Simulation summary

Q: What does PET-OMat-S (machine-learned potential) give for Co7Al in Fm-3m (-1.5% uniaxial strain parallel to [001])?
A: The volume is 11.0 Å^3/atom.

Q: What does optPBE-vdW give for In3PAsSb in Cm?
A: The volume is 31.0 Å^3/atom.

Q: What does GFN1-xTB (tight binding) give for NbSi5C6 in P3m1?
A: The volume is 11.7 Å^3/atom.

Task: estimate the MACE-MPA-0 (machine-learned potential) result for BiSb3O8 in C2.
Answer: volume 13.8 Å^3/atom

Task: estimate the optPBE-vdW result for TiTa2Nb3N6 in P3m1.
Answer: volume 10.9 Å^3/atom

Task: estimate the r2SCAN result for Fe2CoGe in P4/mmm (remark: doubtful).
Answer: volume 12.2 Å^3/atom

Task: estimate the r2SCAN result for Te2SeSO8 in Cm.
Answer: volume 15.4 Å^3/atom

Task: estimate the MACE-MPA-0+D3(BJ) (machine-learned potential) result for 2H-WSe2 in P63/mmc.
Answer: volume 20.6 Å^3/atom
In experiments on it, the volume is 20.26 Å³/atom (diffraction).

Q: What does PBEsol give for Zn3Y in Pm-3m?
A: The volume is 18.4 Å^3/atom.
As measured, Zn3Y (Pnma) has a volume of 18.62 Å³/atom (diffraction).

Task: estimate the PET-OMAD-S (machine-learned potential) result for CdPb5Se3Te3 in P3m1.
Answer: volume 36.7 Å^3/atom

Q: What does LDA give for Sc3In4Si2 in P-62m?
A: The volume is 19.8 Å^3/atom.

Q: What does PBEsol give for ordered AlP0.5As0.5 in P-4m2?
A: The volume is 21.6 Å^3/atom.

Task: estimate the SevenNet-0 (machine-learned potential) result for Mg2OS in Pmmn.
Answer: volume 14.5 Å^3/atom

Task: estimate the r2SCAN result for Y3MoRu4 in P4/mmm.
Answer: volume 18.2 Å^3/atom

Q: What does Stillinger-Weber (force field) give for Cd2HgSeTe2 in Imm2?
A: The volume is 31.8 Å^3/atom.

Q: What does HSE06 give for ordered Ge0.25Sn0.625Si0.125 in Cmm2 (biaxial ε_∥ = -1.5%, (001) plane)?
A: The volume is 31.0 Å^3/atom.

Task: estimate the PBEsol result for chalcopyrite ZnSnN2 in I-42d.
Answer: volume 13.4 Å^3/atom

Q: What does SOGGA11 give for Ga7PSb6 in I-4m2?
A: The volume is 27.6 Å^3/atom.

Task: estimate the OFR2 result for Mg6CuAl in Amm2.
Answer: volume 19.1 Å^3/atom

Task: estimate the LDA result for K2Rb2SeTe in R3m.
Answer: volume 40.8 Å^3/atom

Task: estimate the PET-OMAD-S (machine-learned potential) result for Pb3Se2Te in P-3m1.
Answer: volume 30.0 Å^3/atom

Task: estimate the HSE06 result for CaSbNO2 in Ima2.
Answer: volume 12.3 Å^3/atom

Q: What does HSE06 give for BeZnSe2 in R3m?
A: The volume is 20.1 Å^3/atom.

Task: estimate the GFN1-xTB (tight binding) result for Si2CN4 in Aea2.
Answer: volume 14.3 Å^3/atom